Simulation summary

Q: What does optB88-vdW give for Li2TaVO6 (R3) (+3% uniaxial strain along [0001]) (remark: doubtful)?
A: The electron effective mass m* is 3.14 m_e.

Q: What does SCAN give for InAlO3 (R32)?
A: The electron effective mass m* is 0.27 m_e.

Q: What does PBE give for trigonal GeSi7C8 (P3m1) (+1.5% [0001] uniaxial strain)?
A: The electron effective mass m* is 0.36 m_e.

Q: What does PBEsol give for tetragonal HfGeO4 (P-4m2)?
A: The electron effective mass m* is 0.25 m_e.

Q: What does PBE give for CsZnBr3 (P63/mmc)?
A: The electron effective mass m* is 0.31 m_e.

Task: estimate the PBEsol result for TiSi4C5 (R3m).
Answer: electron effective mass m* 0.97 m_e

Task: estimate the revPBE result for orthorhombic SnAg2BaS4 (I222) (sheared by +4.5% between the [100] and [010] axes).
Answer: electron effective mass m* 0.35 m_e

Task: estimate the r2SCAN+D3(BJ) result for hexagonal InBNAs (P-6m2).
Answer: electron effective mass m* 0.23 m_e

Q: What does rev-vdW-DF2 give for orthorhombic Sn2SbS2Cl3 (Cmc21)?
A: The electron effective mass m* is 0.43 m_e.

Q: What does LDA give for trigonal MoSeS (P-3m1) (ε_biax = -0.8% in the (0001) plane)?
A: The electron effective mass m* is 0.62 m_e.

Task: estimate the PBEsol result for triclinic Ge2HfSiN4O2 (P1) (+2% [010] uniaxial strain).
Answer: electron effective mass m* 0.44 m_e

Q: What does PBEsol give for rhombohedral GaInY2O6 (R3) (P = 16 GPa)?
A: The electron effective mass m* is 0.37 m_e.

Q: What does LDA give for rhombohedral AlScN2 (R-3m) (ε_biax = -1% in the (0001) plane)?
A: The electron effective mass m* is 0.31 m_e.

Task: estimate the rVV10 result for ZnSn3O4 (P4mm) (remark: doubtful).
Answer: electron effective mass m* 0.73 m_e

Task: estimate the PBEsol result for monoclinic SnSSe (Cc) (+0.8% [010] uniaxial strain).
Answer: electron effective mass m* 0.23 m_e

Q: What does PBE+D3 give for monoclinic GeSiO4 (P21)?
A: The electron effective mass m* is 0.59 m_e.

Q: What does GLLB-SC give for AlNO4 (P3121) (+3% shear strain between [0001] and [1-100])?
A: The electron effective mass m* is 0.66 m_e.

Q: What does r²SCAN give for orthorhombic B3P2N (Cmc21) (remark: doubtful)?
A: The electron effective mass m* is 0.40 m_e.

Q: What does r²SCAN give for sillimanite (Al2SiO5) (Pnma) (+1.6% biaxial strain in the (100) plane, other dimensions held)?
A: The electron effective mass m* is 0.42 m_e.

Task: estimate the r²SCAN result for cubic Ag2S (Pn-3m).
Answer: electron effective mass m* 0.36 m_e
Experiment gives Ag2S (P21/c) an electron mass of 0.45 m_e.

Task: estimate the r²SCAN result for orthorhombic TaLi3O4 (Pmn21).
Answer: electron effective mass m* 0.69 m_e

Q: What does rSCAN give for MgSiN2 (R3m) (+1.5% biaxial strain in the (0001) plane)?
A: The electron effective mass m* is 0.28 m_e.

Q: What does PBE give for hexagonal ZnMg2O3 (P-6m2)?
A: The electron effective mass m* is 0.29 m_e.

Task: estimate the BLYP result for Sn3SiO8 (Pmmm).
Answer: electron effective mass m* 0.21 m_e